Computed values

At the PBE+D3(BJ) level, GaVS2Se2 (P-4m2) (-1.5% biaxial strain in the (001) plane) shows a lattice constant a of 3.474 Å, a lattice constant c of 11.51 Å, a density of 4.098 g/cm³, a mean distance to the nearest neighbour of 2.301 Å, a shortest distance from Ga to its first shell of neighbours of 2.396 Å and a longest distance from Ga to its first shell of neighbours of 2.396 Å.
At the PBE+D3(BJ) level, TiMoS4 (P-6m2) (+0.75% shear strain between [11-20] and [1-100]) shows a calculated band gap of 0.00 eV.
At the GGA-PBE level, CsI (P63/mmc) (at 1 GPa) shows a volume of 55.1 Å³/atom. Experimentally, CsI (Pm-3m) at ambient pressure has a volume of 47.62 Å³/atom (diffraction).
At the GGA-PBEsol level, rutile SnO2 (initial symmetry Pnnm) shows a density of 6.851 g/cm³, a mean distance to the nearest neighbour of 2.066 Å, a lattice constant a of 4.769 Å, a lattice constant c of 3.212 Å and a shortest distance from Sn to another atom of 2.066 Å. In the lab, it shows a density of 6.95 g/cm³ (cassiterite, single crystal) and a = 4.737, c = 3.186 Å (tetragonal).
According to MACE-MPA-0 (machine-learned potential), monoclinic InGa3Al2Sb6 (Cm) (remark: without LO-TO splitting) has a top optical phonon of 289 cm-1.
According to r²SCAN, Mn3Co2NiSi6 (Cmmm) (on the lattice of Mn3Co2NiGe6) has a net moment of 0.48 μB/atom.
At the GGA-PBEsol level, monoclinic Hf2NbVN4 (C2/m) (+0.8% [010] uniaxial strain) shows a volume of 10.5 Å³/atom.
According to rev-vdW-DF2, rhombohedral PdAu (R-3m) (-1.2% [1-100] uniaxial strain) has a volume of 16.3 Å³/atom.
At the WC level, orthorhombic GaBAsSb (Pmm2) (remark: doubtful: it includes the strain energy of another functional's geometry) shows an energy of formation of 0.19 eV/atom.
According to GGA-PBE, rhombohedral CrAl3O6 (R3) has a net moment of 0.30 μB/atom.
At the LDA level, YAl3O6 (R3) shows a mean electron mass of 0.44 m_e.
At the GGA-PBE level, trigonal HfRuN2 (P3m1) shows a mean Fermi velocity of 2.658 10⁵ m/s.
According to GGA-PBE, rock-salt PbSe (Fm-3m) has a Poisson's ratio (Hill average) of 0.256, a longitudinal speed of sound in a polycrystal of 3.246 km/s, a transverse speed of sound in a polycrystal of 1.860 km/s and an elastic Debye temperature of 197.8 K. Measurements on it find a Poisson's ratio of 0.29 (300 K, ultrasonic pulse-echo), a longitudinal speed of sound of 3200 m/s (300 K, ultrasonic pulse-echo), a transverse speed of sound of 1750 m/s, or 1.75 km/s (300 K, ultrasonic pulse-echo) and a Debye temperature of 138 K (200 K, calorimetric).
At the HSE06@PBE level, a 2D sheet of ZrSnS4 (in-plane uniaxial ε = +2.4%, ⊥ shortest lattice translation) shows a calculated band gap of 1.12 eV.
At the GGA-PBE level, hexagonal Na2SrSnO4 (P-6m2) (-1.6% [0001] uniaxial strain) shows an energy relative to the unstrained cell of 1.877 meV/atom and a uniaxial stress, positive in tension of -2.189 GPa.
According to GGA-PBE, tetragonal Ba2NbSnO6 (P4/mmm) (in the Pb2NbSnO6 lattice) has a density of states within about 0.2 eV of the Fermi level of 0.254 states/eV per atom.
At the GGA-PBEsol level, B2 PdIn (under an applied pressure of 6 GPa) shows a density of states within about 0.2 eV of the Fermi level of 0.322 states/eV per atom, a mean Fermi velocity of 10.60 10⁵ m/s and a melting point of 1649 K. Experimentally, PdIn (Pm-3m) at ambient pressure has a melting point of 1558 K.
At the GGA-PBEsol level, tetragonal BaCaZr2O6 (I-42m) shows a volume of 13.7 Å³/atom.
According to PET-OMAD-S (machine-learned potential), orthorhombic InGaPSb (Pmm2) has a shear modulus (Hill average) of 25.33 GPa, a Young's modulus (Hill average) of 66.00 GPa, a Poisson's ratio (Hill average) of 0.302, a Vickers hardness (empirical estimate) of 3.826 GPa, a longitudinal speed of sound in a polycrystal of 4.137 km/s and a transverse speed of sound in a polycrystal of 2.202 km/s.
At the MACE-MPA-0 (machine-learned potential) level, tetragonal SrAg2O2 (I41/amd) shows a volume of 17.6 Å³/atom.
According to MACE-MPA-0 (machine-learned potential), Ti4In2BO (P-3m1) (remark: without LO-TO splitting) has a top optical phonon of 451 cm-1.
According to HSE, monoclinic ordered Ta0.25Nb0.75N (C2) has a calculated band gap of 0.91 eV.
At the r²SCAN level, monoclinic Ge2Bi2SeTe4 (Cm) shows a calculated band gap of 0.37 eV.
According to GGA-PBE, a 2D sheet of WSe2 has an ionization energy of 5.06 eV.
At the rigid-ion Morse (force field) level, argutite (GeO2) (+0.5% (001) biaxial strain) shows a volume of 9.5 Å³/atom. In experiments on unstrained GeO2 (P42/mnm), the volume is 9.26 Å³/atom (diffraction).
At the LAK level, monoclinic ZnTiO3 (C2/m) (remark: doubtful: it includes the strain energy of another functional's geometry) shows an energy of formation of -2.67 eV/atom. Measurements on ZnTiO3 (R-3) find a formation enthalpy of -309.1 kcal/mol (298 K).
According to GGA-PBEsol, Ni3Ag3Sn2 (Amm2) (-3% biaxial strain in the (001) plane, other dimensions held) has a mean distance to the nearest neighbour of 2.621 Å, a shortest distance from Ni to its first shell of neighbours of 2.572 Å and a longest distance from Ni to its first shell of neighbours of 3.043 Å.
At the GGA-PBE level, tetragonal ordered Mo0.5W0.5O3 (P4/mmm) (+1% (001) biaxial strain) (remark: without LO-TO splitting) shows a top optical phonon of 918 cm-1.
According to GGA-PBE, trigonal PbGeSe3 (P3m1) (+1.5% (0001) biaxial strain) has a density of states within about 0.2 eV of the Fermi level of 0.460 states/eV per atom.
At the PBE+D3(BJ) level, trigonal NbWS3Se (P3m1) shows a volume of 18.6 Å³/atom.
According to GGA-PBEsol, tetragonal Ba2FeNbO6 (P4/mmm) (+2.4% [001] uniaxial strain) (remark: not the ground state) has a density of states within about 0.2 eV of the Fermi level of 0.247 states/eV per atom, a spin polarisation near the Fermi level of -46.74 %, a largest spin moment on one atom of 3.092 μB, an energy relative to the unstrained cell of 2.897 meV/atom and a uniaxial stress, positive in tension of 2.879 GPa.
According to GGA-PBE, trigonal MgMnO2 (P3m1) (remark: not the ground state) has a calculated band gap of 0.00 eV.